First-principles data

## BiNb₂O₆ (C2/m)
DFT-r2SCAN results
bulk modulus B0: 126 GPa

## cubic double perovskite Sr₂AlSbO₆
DFT-HSE06 results
magnetic moment per atom: 0.00 Bohr magnetons per atom

## Ni₄Ta₂O₉ (P3̄c1)
r2SCAN+U results
G: 77 GPa
modulus of elasticity: 204 GPa

## WCoSi (Pnma), (012) facet
DFT-r2SCAN results
work function φ: 4.60 eV

## ilmenite-type ZnSnO3 (R-3), (01-12) surface
r2SCAN+rVV10 results
semilocal ionization energy: 6.90 eV
electron affinity χ from a semilocal functional: 4.70 eV

## Nb (Im3̄m), (321) facet, slab: large
RPBE results
Ead of O using RPBE: -2.056 eV

## In₄GeS₄ (Pa3̄), P_S
the study of a defect (r2SCAN, against HSE06's band edges) results
energy of formation of the defect with the Fermi energy at the gap centre, in the growth limit that favours it: 1.21 eV

## Fe3Al8 (C2/c)
DFT-r2SCAN results
G: 93 GPa
modulus of elasticity: 220 GPa

## tetragonal YOF
DFT-r2SCAN results
ΔHf: -4.19 eV atom⁻¹
lab value: YOF (R-3m): formation enthalpy = -1235 kJ/mol (powder, 298 K, oxide melt drop solution calorimetry)

## calcio-olivine (Ca₂SiO₄), Naᵢ
DFT-r2SCAN results
ΔV on adding one Na atom: 9.3 Å³
ΔM_tot of the cell on adding one Na atom: 0.00 μB

## GdPaAs2 (P4/mmm)
DFT-r2SCAN results
Wulff shape elongation: 1.02
equilibrium crystal shape (ECS) flatness: 1
weighted surface energy of the Wulff shape: 0.89 J m⁻²
ΔEf (5 nm particle): -1.266 eV atom⁻¹
sphericity of the Wulff shape: 0.81

## CdZnTeSe (R3m)
r2SCAN+rVV10 results
bulk modulus B0: 50 GPa

## GdCo₂Ga (Pmma)
DFT-r2SCAN results
minimum site-exchange energy of two unlike atoms: 0.43 eV

## Ag₃InGa₂Se₆ (I4̄), Cl_Se
the study of a defect (r2SCAN+rVV10, against HSE06's band edges) results
energy of formation of the defect with the Fermi energy at the gap centre, in the growth limit that favours it: 0.81 eV

## MgCuAg2 (I4/mmm)
DFT-r2SCAN results
crystal density: 7.89 g/cm^3
ΔE vs. competing phases: 67 meV/atom
crystal binding energy relative to isolated atoms: 2.89 eV atom⁻¹
N(EF): 0.28 per eV per atom

## BaSnO₃ (R3̄)
DFT-HSE06 results
calculated smallest direct band-gap energy Eg,dir: 4.88 eV
crystal density: 6.27 g/cm^3
ΔE vs. competing phases: 88 meV/atom
lab value: BaSnO3 (Pm-3m): density = 7.24 g/cm³; BaSnO3 (cubic perovskite, Pm-3m): smallest direct gap = 3.1 eV (single crystal, optical transmission)